Simulation summary

formula	symmetry	method	calculated band gap [eV]	expt.
Ba2AuN	R-3m, no. 166	HSE	1.07	-
HfSi5N8	C2/m	r²SCAN	2.64	-
Li3Sr2CuSi2O8	P2, no. 3	HSE	3.96	-
Bi2Mg3O6	C2/m, no. 12	HSE	3.67	-
Y2Se2S	Pnma, no. 62	HSE	1.20	-
BaAl2HfO6	C2/c, no. 15	HSE	6.59	-
ordered LaIn0.5Al0.5O3	P21/c, no. 14	r²SCAN	4.77	-
GaB26As27	F-43m	HSE	1.74	-
zirconium tungstate (ZrW2O8)	P-1, no. 2	G0W0 with spin-orbit coupling	3.23	ZrW2O8 (P213): optical gap 4.0 eV (at an unstated temperature)
Ca8Sn2Te9	R-3m, no. 166	r2SCANh	0.65	-
Mg6SeS5	C2/m, no. 12	HSE	3.53	-
Ba3Sr6Mg6Cu6As4P8	C2/m	DD-r2SCANH with spin-orbit coupling	1.18	-
Sb2Si2O7	P-1, no. 2	DD-r2SCANH with spin-orbit coupling	6.36	-
CuRh2Se2S2	F-43m, no. 216	HSE	0.00	-
RbCuS2	Cmcm	r²SCAN	1.07	-
Bi3SbS6	Pm, no. 6	HSE	1.60	-
Ag2BiIClF3	P-1, no. 2	HSE	2.97	-
HgIr2Se4	P2/m, no. 10	HSE	0.44	-
Th2TaVN6	P21/c, no. 14	HSE	0.51	-
BaCa2(AsO4)2	R-3	HSE	6.02	-
ordered Mg0.2Zn0.8O	I-4, no. 82	HSE	2.93	Mg0.2Zn0.8O (wurtzite, P63mc): band gap 3.58 eV (film, 300 K, UV-Vis transmittance and reflectance)
Bi2Hf24Zr11Ge11O96	P1, no. 1	HSE	2.50	-
AlCrTi2Ta2O12	Cmmm, no. 65	HSE	3.64	-
GdSiO3	P21/c, no. 14	HSE	5.09	-